Simulation summary

- stannite-type CZTSe, biaxial ε_∥ = -2%, (110) plane: HISS calculated electronic band gap 1.15 eV [expt.: unstrained Cu2ZnSnSe4 (I-4): band gap = 1.0 eV]